HgCdMg2Te4 (Cm, #8) ((010) plane strained biaxially by +2%, remaining dimensions unchanged) was studied in GLLB-SC, where its hole conductivity effective mass (directional harmonic mean) equals 0.302 m₀.
Within PBE, Li5PS4Cl2 (Amm2, #38) is found to have a hole conductivity effective mass (directional harmonic mean) of 1.496 m₀.
TiHfSn2O6 (Fm-3m, #225) was studied in PBE, where its hole conductivity effective mass (directional harmonic mean) equals 0.371 m₀.
Within r2SCAN, NaLaHfZrO6 (F-43m) (remark: doubtful) is found to have a hole conductivity effective mass (directional harmonic mean) of 1.460 m₀.
Be2KBO3F2 (R32, #155) (under 10 GPa) was studied in r2SCAN, where its hole conductivity effective mass (directional harmonic mean) equals 2.656 m₀.
Within GFN1-xTB (tight binding), WS2 (P6_3/mmc, #194) ([11-20]–[0001] shear strain: +3%) is found to have a hole conductivity effective mass (directional harmonic mean) of 0.638 m₀, an energy relative to the unstrained structure of 0.573 meV per atom and a shearing stress (τ) of 0.321 GPa. Experiment gives WS2 (single layer, P63/mmc) a hole mass of 0.4 m_e (monolayer, film, 110 K, ARPES).
Within revTPSS, SnGeSi2O8 (P3m1) is found to have a hole conductivity effective mass (directional harmonic mean) of 2.175 m₀.
TiSc2GeO7 (Cmc2_1, #36) was studied in PBE (remark: doubtful), where its hole conductivity effective mass (directional harmonic mean) equals 6.872 m₀.
Within PBE+D3(BJ), Mo2W2Se7Te (P3m1, #156) (under biaxial strain of +3% in the (0001) plane) is found to have a hole conductivity effective mass (directional harmonic mean) of 0.924 m₀, an energy relative to the unstrained structure of 23.09 meV per atom and a ⟨σ∥⟩ (tension positive) of 5.871 GPa.
Al2GaScN4 (P-42m, #111) was studied in PW91, where its hole conductivity effective mass (directional harmonic mean) equals 2.326 m₀.
Within PBEsol, cubic BaTiO3 (Pm-3m) (+1.5% biaxial strain in the (001) plane, other dimensions held) (remark: doubtful) is found to have a hole conductivity effective mass (directional harmonic mean) of 1.129 m₀.
Within r²SCAN+rVV10, CaNa2H2Cl2 (P4/mmm, #123) is found to have a hole conductivity effective mass (directional harmonic mean) of 1.159 m₀.
KCsClI (P4/mmm) was studied in GLLB-SC (remark: doubtful), where its hole conductivity effective mass (directional harmonic mean) equals 1.096 m₀.
Within GFN1-xTB (tight binding), SnSi7C8 (Cm) (+4.5% shear strain between [001] and [010]) is found to have a hole conductivity effective mass (directional harmonic mean) of 1.158 m₀, an energy relative to the unstrained structure of 9.125 meV per atom and a shearing stress (τ) of 5.649 GPa.
Within rev-vdW-DF2, MoWS3Se (P3m1, #156) (under biaxial strain of -1% in the (0001) plane) is found to have a hole conductivity effective mass (directional harmonic mean) of 0.861 m₀, an energy relative to the unstrained structure of 3.356 meV per atom and a ⟨σ∥⟩ (tension positive) of -2.766 GPa.
ScInCu2O4 (P2/m, #10) was studied in PBEsol (remark: doubtful), where its hole conductivity effective mass (directional harmonic mean) equals 3.482 m₀.
Within PBE, NaBr (Cmcm) is found to have a hole conductivity effective mass (directional harmonic mean) of 1.311 m₀.
PtZrS4 (P2/m, #10) (under biaxial strain of -3% in the (100) plane) was studied in PBE+D3(BJ), where its hole conductivity effective mass (directional harmonic mean) equals 0.542 m₀, its energy relative to the unstrained structure equals 16.79 meV per atom and its ⟨σ∥⟩ (tension positive) equals -4.694 GPa.
Within PBEsol, Al4PbCaTe8 (P422, #89) (remark: doubtful) is found to have a hole conductivity effective mass (directional harmonic mean) of 0.588 m₀.
Cs2FBr (Fm-3m, #225) was studied in RPBE (remark: doubtful), where its hole conductivity effective mass (directional harmonic mean) equals 2.477 m₀.
Within LAK, ZnMg3O4 (Cmmm, #65) ([010] axis strained uniaxially by -2.4%) (remark: doubtful) is found to have a hole conductivity effective mass (directional harmonic mean) of 1.380 m₀.
Within WC, ZnCd3Se4 (P3m1, #156) is found to have a hole conductivity effective mass (directional harmonic mean) of 0.193 m₀.
Within PBE, NaKH2S2 (Pm, #6) is found to have a hole conductivity effective mass (directional harmonic mean) of 1.044 m₀, a G_Hill of 5.44 GPa, a Young's modulus (Voigt–Reuss–Hill average) of 13.73 GPa, a Voigt-Reuss-Hill Poisson ratio ν_VRH of 0.261 and a polycrystalline P-wave velocity of 3.209 km/s.
tetragonal gamma-AlLiO2 (under biaxial strain of +1.6% in the (001) plane) was studied in LDA, where its hole conductivity effective mass (directional harmonic mean) equals 2.524 m₀.
Within LDA, GaAl3P3As (R3m) (+2.4% uniaxial strain along [0001], other dimensions held) is found to have a hole conductivity effective mass (directional harmonic mean) of 0.286 m₀, an energy relative to the unstrained structure of 5.942 meV per atom and an applied uniaxial stress (σ > 0 for tension) of 3.874 GPa.
Zn2CdSeTe2 (Cm, #8) (under biaxial strain of -2.4% in the (010) plane) was studied in vdW-DF2, where its hole conductivity effective mass (directional harmonic mean) equals 0.179 m₀.
Within rev-vdW-DF2, Ge2SSe (P21/m) (+1.5% shear strain between [100] and [010]) is found to have a hole conductivity effective mass (directional harmonic mean) of 0.474 m₀, an energy relative to the unstrained structure of 0.655 meV per atom and a shearing stress (τ) of 0.645 GPa.
Within PBEsol, Al4AsSb3 (Amm2, #38) is found to have a hole conductivity effective mass (directional harmonic mean) of 0.173 m₀, a G_Hill of 30.62 GPa and a Young's modulus (Voigt–Reuss–Hill average) of 77.90 GPa.
Within r2SCAN, a 2D sheet of BiAs3Se3Te3 (keeping the BiSb3Se3Te3 lattice) (remark: doubtful) is found to have a hole conductivity effective mass (directional harmonic mean) of 0.544 m₀.
WSnO5 (Pmn2_1, #31) was studied in PBEsol (remark: doubtful), where its hole conductivity effective mass (directional harmonic mean) equals 2.340 m₀.
Within SCAN, AlGa2InO6 (R3, #146) ([1-100] axis strained uniaxially by -0.5%) (remark: doubtful) is found to have a hole conductivity effective mass (directional harmonic mean) of 1.747 m₀.
AgKB2H8 (P3m1, #156) was studied in PBEsol, where its hole conductivity effective mass (directional harmonic mean) equals 0.805 m₀.